{"compound": "CsLiZnF6", "space_group": "P312, No. 149", "system": "+4.5% shear strain between [11-20] and [1-100]", "method": "DFT-HSE06", "remark": "doubtful", "theoretical band gap [eV]": 0.47}
{"compound": "zircon-type LuVO4", "space_group": "I41/amd", "system": "-1% uniaxial strain along [110]", "method": "DFT-r2SCAN", "mean transverse strain [%]": 0.397}
{"compound": "HfZrTiTeO5", "space_group": "P1", "method": "r2SCAN+D3(BJ)", "remark": "without LO-TO splitting", "highest zone-center phonon [cm⁻¹]": 661}
{"compound": "Mg2Cd2Te3S", "space_group": "Pm, No. 6", "method": "DFT-PBEsol", "bulk modulus [GPa]": 21}
{"compound": "CrFeCoSi", "space_group": "F-43m, No. 216", "method": "PBEsol+DMFT", "largest lasting moment of a d shell in the paramagnet [μB]": 1.970, "largest instantaneous moment of a d shell [μB]": 2.378}
{"compound": "Mg4ZnS3Se2", "space_group": "R3m, No. 160", "method": "DFT-PBEsol", "volume [Å³ per atom]": 23.2}
{"compound": "Ga2Al3P3As2", "space_group": "R3m", "method": "SevenNet-l3i5 (machine-learned potential)", "volume [Å³ per atom]": 21.8}
{"compound": "AuPbSb", "space_group": "F-43m", "method": "rSCAN", "volume [Å³ per atom]": 27.6}
{"compound": "BeZn2PbTe4", "space_group": "P-42m, No. 111", "method": "DFT-HSE06", "volume [Å³ per atom]": 31.3}
{"compound": "La3BiO6", "space_group": "R-3, No. 148", "method": "DFT-PBEsol", "volume [Å³ per atom]": 17.7}
{"compound": "HgBiAs", "space_group": "R3m, No. 160", "method": "DFT-PBEsol", "volume [Å³ per atom]": 27.5}
{"compound": "TiIrAl", "space_group": "P-62m, No. 189", "method": "DFT-r2SCAN", "density of states within about 0.2 eV of the Fermi level [states/eV per atom]": 0.252}
{"compound": "Ti4AlC2As", "space_group": "P-6m2, No. 187", "method": "BEEF-vdW", "theoretical band gap [eV]": 0.00}
{"compound": "YGa4BN6", "space_group": "P3m1, No. 156", "method": "SevenNet-l3i5 (machine-learned potential)", "formation energy [eV per atom]": -0.47}
{"compound": "Ba3Ga2O6", "space_group": "I4/mmm, No. 139", "method": "r2SCAN0", "theoretical band gap [eV]": 3.42}
{"compound": "Ta2NiIrPt2Zn2", "space_group": "C222, No. 21", "method": "DFT-HSE06", "density of states within about 0.2 eV of the Fermi level [states/eV per atom]": 0.475}
{"compound": "Y2AgF8", "space_group": "C2/m, No. 12", "method": "HSE12", "density of states within about 0.4 eV of the Fermi level [states/eV per atom]": 0.208}
{"compound": "CdSn2As2", "space_group": "R-3m", "system": "+4.5% shear strain between [11-20] and [1-100]", "method": "LAK", "density of states within about 0.2 eV of the Fermi level [states/eV per atom]": 0.253}
{"compound": "Pt", "space_group": "I4/mmm, No. 139", "method": "MS-B86bl", "volume [Å³ per atom]": 15.1, "observed": "Pt (Fm-3m): volume = 15.08 Å³/atom (diffraction)"}
{"compound": "V2Se", "space_group": "P4/nmm, No. 129", "method": "r2SCAN+rVV10", "volume [Å³ per atom]": 15.7}
{"compound": "Zr2SSeTe2", "space_group": "Imm2, No. 44", "method": "DFT-HSE06", "volume [Å³ per atom]": 29.4}
{"compound": "Sr2ZnAl", "space_group": "R3m", "method": "rev-vdW-DF2", "density of states within about 0.2 eV of the Fermi level [states/eV per atom]": 1.006, "mean Fermi velocity [10⁵ m/s]": 3.262}
{"compound": "ZnPt5", "space_group": "C2/m", "method": "DFT-PBEsol", "elastic Debye temperature [K]": 265.6}
{"compound": "CdGeTeO6", "space_group": "P312, No. 149", "method": "LAK", "theoretical smallest direct gap [eV]": 3.144}